orthorhombic perovskite lanthanum scandate was studied in r²SCAN+rVV10, where its cell volume per atom equals 13 Å^3/atom. Experimentally, it has a volume of 13.31 Å³/atom (diffraction).

Within Boltzmann equation in r²SCAN+D4, with S's mass set to 79, gallium(II) sulfide (GaS) (No. 160) (temperature: 300, mass of: S, mass: 79.0) is found to have a directionally averaged κL at room temperature from the r2SCAN phonon BTE with one element's mass altered of 24.31 W/(m K), a maximum directional κL at room temperature from the r2SCAN phonon Boltzmann transport equation with one element's mass modified of 35.53 W/(m K), a minimum over directions of the lattice thermal conductivity κl at room temperature from r2SCAN Boltzmann transport with mass substitution on one element of 1.87 W/(m K), a κ_lat anisotropy ratio (max/min) at room temperature from the r2SCAN phonon BTE with mass substitution on a single element of 19.00, a κ_lat (avg., isotopically pure, 300 K, r2SCAN-BTE, mass of one element modified) of 25.34 W/(m K) and a mean phonon Γ/ω at room temperature (r2SCAN BTE, atomic mass of one species altered) of 0.58 %.

Within r2SCAN, a NaSrAs(112̄2) slab (No. 189) (remark: perhaps lowered by a distortion) is found to have a specific surface energy of 0.7 J/m2.

Cd4Te3Se (Pmm2) was studied in r2SCAN, where its κph,a (300 K, r2SCAN BTE) equals 4.31 W/(m K), its phonon thermal conductivity along b at room temperature from r²SCAN Boltzmann transport calculations equals 4.07 W/(m K), its lattice thermal conductivity along the c axis at room temperature (BTE, r2SCAN) equals 4.25 W/(m K), its phonon mean free path at which the normalized cumulative κL reaches 0.5 (BTE with r2SCAN, T = 300 K) equals 187.2 nm, its average LTC at room temperature excluding isotope scattering, from r2SCAN Boltzmann transport calculations equals 4.25 W/(m K) and its four-phonon (4ph) share of scattering among the phonons responsible for heat transport at room temperature from the Peierls–Boltzmann equation in r2SCAN equals 25.7 %.

Within r²SCAN+U+rVV10, ScCrBr6 (P-31c) is found to have a calculated energy band gap of 2.3 eV.

Within PBEsol, Nd₂BiO₂ (No. 139) is found to have a density of 8.06 g cm⁻³, an energy relative to competing phases of -88 meV/atom and a D(EF) of 0.14 per eV per atom.

Within r2SCAN, a NaZn₂Al₄(100) slab (No. 65) is found to have a vacuum work function of 3.9 eV.

Zr₂Tc (No. 63) was studied in r2SCAN, where its formation enthalpy equals -0.3 eV atom⁻¹.

CsNaTiO₃ (No. 63) was studied in HSE06, where its calculated minimum direct energy gap equals 5.23 eV.

Within HSE06, marcasite-type ruthenium diarsenide (No. 58) is found to have a calculated energy band gap of 1.0 eV. When it is measured, the band gap is 0.69 eV (powder, temperature-dependent resistivity).

Within r²SCAN, at 300 K with vibrations, Sc₆Ni₁₆Ge₇ (No. 225) is found to have a vibrationally corrected r²SCAN volume at room temperature of 13.45 Å^3/atom.

The (100) surface of YAuIn2 (I4/mmm) was studied in r2SCAN, where its vacuum work function equals 3.9 eV.

Within Boltzmann equation in the hybrid HSE06, ZrVO₄ (No. 13) (remark: without scattering by spins) is found to have a κL,max/κL,min at room temperature (HSE06, BTE) of 1.78, a smallest principal value of the HSE06 BTE lattice thermal conductivity tensor at room temperature of 5.75 W/(m K) and a directionally averaged HSE06 κL at room temperature of 8.29 W/(m K).

GdMoO₄Cl (No. 12) was studied in Boltzmann equation in the hybrid HSE06, where its HSE06 average phonon linewidth-to-frequency ratio at room temperature equals 4.0 %.

Within r2SCAN, Mg₂ZrIn₄ (No. 139) is found to have a red-green coordinate a* minus yellow-blue coordinate b* of 1.4.

Within Boltzmann equation in the hybrid HSE06, calcium ferrite-type strontium indate is found to have a coherence fraction κC/κL at room temperature (HSE06, BTE) of 6.84 %, a κL,max/κL,min at room temperature (HSE06, BTE) of 2.10, a smallest principal value of the HSE06 BTE lattice thermal conductivity tensor at room temperature of 4.56 W/(m K), a mean ratio of phonon linewidth to phonon frequency at room temperature from the Boltzmann equation with HSE06 force constants of 2.22 % and a directionally averaged HSE06 κL at room temperature of 6.4 W/(m K).